PBEsol gives WMoO6 (P4cc) (-1.5% biaxial strain in the (100) plane, other dimensions held) (remark: without LO-TO splitting) a top zone-centre optical mode of 1044 1/cm.
PET-MAD-S 1.6 (machine-learned potential) predicts that orthorhombic VTi (Pmmn) (remark: without LO-TO splitting) has a top zone-centre optical mode of 250 1/cm.
r2SCAN predicts that rhombohedral GdKO2 (R-3m) (remark: without LO-TO splitting) has a top zone-centre optical mode of 466 1/cm.
PBEsol predicts that rhombohedral AlGa2InO6 (R3) (+2.4% biaxial strain in the (0001) plane, other dimensions held) (remark: without LO-TO splitting) has a top zone-centre optical mode of 616 1/cm.
PET-OMAD-S (machine-learned potential) predicts that zinc blende CdTe (F-43m) (+2.4% biaxial strain in the (001) plane, other dimensions held) (remark: without LO-TO splitting) has a top zone-centre optical mode of 132 1/cm. When unstrained CdTe (F-43m) is measured, the highest zone-centre phonon is 141 cm⁻¹ (Raman scattering).
SevenNet-0 (machine-learned potential) gives hexagonal CrSi2 (remark: without LO-TO splitting) a top zone-centre optical mode of 357 1/cm. When it is measured, the highest zone-centre phonon is 456 cm⁻¹ (single crystal, 295 K, circularly polarised Raman).
SCAN predicts that hcp Mg (P63/mmc) (at 8 GPa) (remark: without LO-TO splitting) has a top zone-centre optical mode of 324 1/cm. Measurements on Mg (hcp, P63/mmc) at ambient pressure find a highest zone-centre phonon of 7.23 THz (290 K, Γ3+ mode, from force-constant fit to measured phonon data).
Stillinger-Weber (force field) predicts that trigonal HgCdTe2 (P3m1) (at 2 GPa) (remark: without LO-TO splitting) has a top zone-centre optical mode of 206 1/cm.
PET-OMat-S+D3(BJ) (machine-learned potential) predicts that Cd2PI (R3m) (+0.75% biaxial strain in the (0001) plane) (remark: without LO-TO splitting) has a top zone-centre optical mode of 300 1/cm.
PET-OMat-S (machine-learned potential) gives rhombohedral Sb (R-3m) (+4.5% shear strain between [0001] and [1-100]) (remark: without LO-TO splitting) a top zone-centre optical mode of 149 1/cm. Experiment gives unstrained Sb (R-3m) a highest zone-centre phonon of 155.8 cm⁻¹ (single crystal, 7 K, femtosecond pump-probe reflectivity).
WC gives cubic Hg2O (Pn-3m) (on the lattice of Ag2O) (remark: without LO-TO splitting) a top zone-centre optical mode of 563 1/cm.
rev-vdW-DF2 gives h-BN (P63/mmc) (-1% uniaxial strain along [1-100]) (remark: without LO-TO splitting) a top zone-centre optical mode of 1375 1/cm. Experimentally, unstrained BN (hexagonal, AA' stacking, P63/mmc) has a highest zone-centre phonon of 1367 cm⁻¹ (infrared spectroscopy).
LDA gives orthorhombic NiSi (Pmmn) (-1.2% uniaxial strain along [010]) (remark: without LO-TO splitting) a top zone-centre optical mode of 432 1/cm. When NiSi (Pnma) is measured, the highest zone-centre phonon is 398 cm⁻¹ (film, Raman scattering at room temperature).
PBE predicts that orthorhombic WZrC2 (Pmm2) (remark: without LO-TO splitting) has a top zone-centre optical mode of 618 1/cm.
SevenNet-0 (machine-learned potential) predicts that tetragonal GaCdMg (I-4m2) (remark: without LO-TO splitting) has a top zone-centre optical mode of 222 1/cm.
PET-OMat-S+D3(BJ) (machine-learned potential) gives cubic SnNiTi (F-43m) (on the lattice of HfNiSn) (remark: without LO-TO splitting) a top zone-centre optical mode of 221 1/cm. When unstrained SnNiTi (F-43m) is measured, the highest zone-centre phonon is 255 cm⁻¹ (Raman spectroscopy).
MACE-MPA-0 (machine-learned potential) predicts that rhombohedral Cu3Cd2S3Se2 (R3m) (remark: without LO-TO splitting) has a top zone-centre optical mode of 297 1/cm.
PBEsol gives cubic Mg2Pt (Fm-3m) (remark: without LO-TO splitting) a top zone-centre optical mode of 279 1/cm.
PET-OMat-S (machine-learned potential) gives trigonal Sn3Mg4SiP8 (P3m1) (remark: without LO-TO splitting) a top zone-centre optical mode of 488 1/cm.
Stillinger-Weber (force field) predicts that zinc-blende ZnSe (F-43m) (remark: without LO-TO splitting) has a top zone-centre optical mode of 338 1/cm. In experiments on ZnSe (F-43m), the highest zone-centre phonon is 207 cm⁻¹ (zincblende, Raman scattering).
MACE-MPA-0 (machine-learned potential) predicts that tetragonal SbGa2AlP4 (P-4m2) (remark: without LO-TO splitting) has a top zone-centre optical mode of 405 1/cm.
PBE gives trigonal ZnMgSe2 (P3m1) (+1% uniaxial strain along [1-100], other dimensions held) (remark: without LO-TO splitting) a top zone-centre optical mode of 278 1/cm.
PW91 predicts that InGaP2 (P-4m2) (on the lattice of InGaAs2) (remark: without LO-TO splitting) has a top zone-centre optical mode of 282 1/cm. In the lab, unstrained InGaP2 (alloy, F-43m) shows a highest zone-centre phonon of 372 cm⁻¹ (infrared transmission).
PET-OMat-S (machine-learned potential) gives trigonal ZnPbSe2 (P3m1) (remark: without LO-TO splitting) a top zone-centre optical mode of 188 1/cm.